compound, space group, case, functional, remark, result, observed
Al2GaNP2, P3m1, "germanium replacing gallium, 1 of 4 replaced", HSE, doubtful, total magnetic moment per cell 0.500 Bohr magnetons; highest spin moment of any atom 0.085 Bohr magnetons, -
Si5GeP6, -, 2D slab, PBEsol+D3, doubtful: the result may have an error that comes from the set-up or the analysis, ionization potential 5.7 eV, -
TiGe2O6 (001) surface, C2, film thickness 11.6 Å, GGA-PBEsol, -, electron affinity χ 4.9 eV, -
WZ aluminum arsenide (10-10) surface, -, film thickness 3.5 Å, GGA-PBE, -, surface energy 0.5 J/m^2, -
MoReS4, Pm, "2D slab, N = 2 layers", PBE+D3(BJ), -, work function φ 4.4 eV, -
ordered In0.5Al0.5Sb, R3m, "neutral antimony vacancy (next to 3 Al and 1 In), 28-atom simulation cell", HSE, doubtful, total magnetic moment per cell 1 Bohr magnetons, -
Mo3SSe3Te2, Cm, "2D slab, 1L", PBE+D3(BJ), -, cleavage energy 0.5 J/m^2, -
palladium (Pd), -, "(110) facet, film thickness 9.6 Å", LDA, "doubtful: the average over energy may be far from the value at the Fermi level itself, and can even change the other way", density of states within about 0.2 eV of the Fermi energy 2.204 states/eV per atom, -
rock-salt NbC, Fm-3m, "(001) surface, 6.7 Å film", GGA-PBE, -, work function φ 3.6 eV, NbC (Fm-3m): work function 4.02 eV (298 K)
SnGeSSe3, P3m1, "neutral Se-on-Sn antisite, 24-atom cell, from the pure elements", PET-MAD-S 1.6+D3(BJ) (machine-learned potential), -, energy of formation 1.7 eV, -
Fe2PtNi, Pmmm, -, GGA-PBEsol, -, lattice parameter a 2.615 Å; b-axis length 3.612 Å; unit-cell edge length c 5.151 Å; mass per unit volume 12.47 g/cm3; ⟨dNN⟩ 2.482 Å; shortest nearest-neighbor distance 2.409 Å, -
ZrTiSn2S8, P3m1, "In substituting for Sn (site 2 of 2), 1 in 6", PBE+D3(BJ), -, lattice parameter a 3.592 Å; unit-cell edge length c 22.69 Å; average distance from the dopant site to its 6 nearest neighbors 2.602 Å; ΔV/V (per-atom volumes) -0.754 %, -
SnSiO4, P-421m, -, rigid-ion Morse (force field), -, volume 10 Å3/atom, -
ordered LiAl0.5In0.5Se2, I-4, -, GGA-PBEsol, -, mass per unit volume 3.998 g/cm3; ⟨dNN⟩ 2.458 Å; lattice parameter a 5.921 Å; unit-cell edge length c 11.17 Å; average nearest-neighbor distance around In (CN = 4) 2.589 Å; average nearest-neighbor distance around Al (CN = 4) 2.398 Å, -
IrCoSi2 (001) surface, P21, film thickness 13.9 Å, GGA-PBE, -, ⟨dNN⟩ 2.363 Å; film thickness (nucleus to nucleus) 12.18 Å; shortest nearest-neighbor distance 2.303 Å, -
ordered HfSe1.5S0.5, Cm, "2D slab, N = 3 layers", PBE0@PBE, -, electron affinity χ 4.5 eV, -
HfZrTaSe6, Cm, "2D slab, 1L", optB88-vdW, -, work function φ 5.1 eV, -
AlB2-type vanadium diboride, P6/mmm, "carbon replacing boron, 1 of 16 replaced", GGA-PBE, -, density of states within about 0.4 eV of the Fermi energy 0.452 states/eV per atom, -
CoNiCu (100) surface, I4mm, film thickness 3.7 Å, GGA-PBEsol, -, net magnetic moment μ 0.8 μB/atom, -
chalcopyrite silver gallium selenide (110) surface, I-42d, film thickness 6.3 Å, HSE06@PBE, -, theoretical band-gap energy 2.2 eV, "bulk AgGaSe2 (chalcopyrite, I-42d): band gap 1.83 eV (300 K)"
WMoN2, P3m1, "(11-20) surface, 5.6 Å film", LDA, -, density of states within about 0.2 eV of the Fermi energy 0.562 states/eV per atom, -
HfTiCSi, Pmc21, "(010) surface, 4.8 Å film", LDA, doubtful: it includes the strain energy of another functional's geometry, surface energy 2.4 J/m^2, -
BiSb3Se2Te4, Cm, "2D slab, N = 2 layers", LDA, -, ionization potential 5.1 eV, -
gallium tantalate (GaTaO4), I41/amd, "(110) facet, film thickness 4.5 Å", optB88-vdW, -, theoretical band-gap energy 2.5 eV, "bulk GaTaO4 (P2/c): band gap 4.61 eV (powder, diffuse reflectance)"